Simulation summary

Crystal  Space group  Case  observed  Functional  Remark  Result
paramelaconite (Cu4O3)  -  S(Cu) center (2-fold site), 1 out of 16  -  DFT-HSE06  -  total spin moment m_s of the cell 7 μ_B; max. atomic spin moment m_s 0.739 μ_B
tetragonal Ti4MoIr5 (1 1 0)  P4/mmm  6.1 Å thick  -  DFT-HSE06  -  density of states within about 0.2 eV of the Fermi energy 0.593 states/eV per atom
GdSF  P4/nmm  -  band gap 2.53 eV (optical absorption edge)  DD-r2SCANH  -  computed maximum gap around the Fermi energy 2.167 eV; computed E_LUMO − E_HOMO 2.167 eV; max. atomic spin moment m_s 6.989 μ_B
orthorhombic Ca2MnNi4Ge3  C222  Y(Ca) center, 1 out of 6  -  DFT-r2SCAN  not the ground state  substitution energy -0.91 eV
L12 Fe3Ga  Pm-3m  -  volume 12.45 Å³/atom (diffraction)  DFT-r2SCAN  -  volume 12.1 Å³ per atom
VMoB2  Pmc21  -  -  SCAN+rVV10  -  formation energy -0.68 eV/atom
triclinic Bi3Sb3S4Te5  P1  2D form, 2 layers thick  -  PET-OMAD-S+D3(BJ) (machine-learned potential)  doubtful  cleaving energy 0.69 J m-2
tetragonal LiAgAlGaS4  I-4  -  -  AK13  -  direction-averaged hole mass m_h (harmonic mean) 2.303 m_e
Hf2PdCu2  P4/mbm  -  -  HISS  -  computed electronic band gap 0.00 eV
monoclinic Cu2SiSe3 (0 1 0)  Cc  5.8 Å thick  -  r2SCAN+D4  doubtful  E_vac − E_F 5.39 eV
rhombohedral K4FeOsRu2O12  R3m  -  -  GAM  doubtful: it includes the strain energy of another functional's geometry  mixing energy relative to K2FeRuO6 and K2OsRuO6 in the R-3m structure -73.52 meV/atom
TiMo2Se6  P3m1  As substituting for Se (site 6 of 6), 1 in 24  -  rVV10  -  density of states within about 0.4 eV of the Fermi energy 0.369 states/eV per atom
GaAlPSb  Pm  Sn substituting for Al (site 1 of 3), 1 in 12  -  DFT-HSE06  doubtful: it includes the strain energy of another functional's geometry  substitution energy 1.88 eV
orthorhombic EuHfS3  Pnma  -  -  DFT-r2SCAN  -  magnetic moment per atom 1.39 μB/atom
tetragonal GaAlNP  P-4m2  O(N) center, 1 out of 8  -  DFT-r2SCAN  -  density of states within about 0.4 eV of the Fermi energy 0.061 states/eV per atom
triclinic ordered GaSe0.375S0.625  P1  neutral v(Ga) center (site 3 of 8), pure-element reservoirs, 32-atom supercell  -  DFT (LDA)  doubtful: it includes the strain energy of another functional's geometry  formation enthalpy 2.48 eV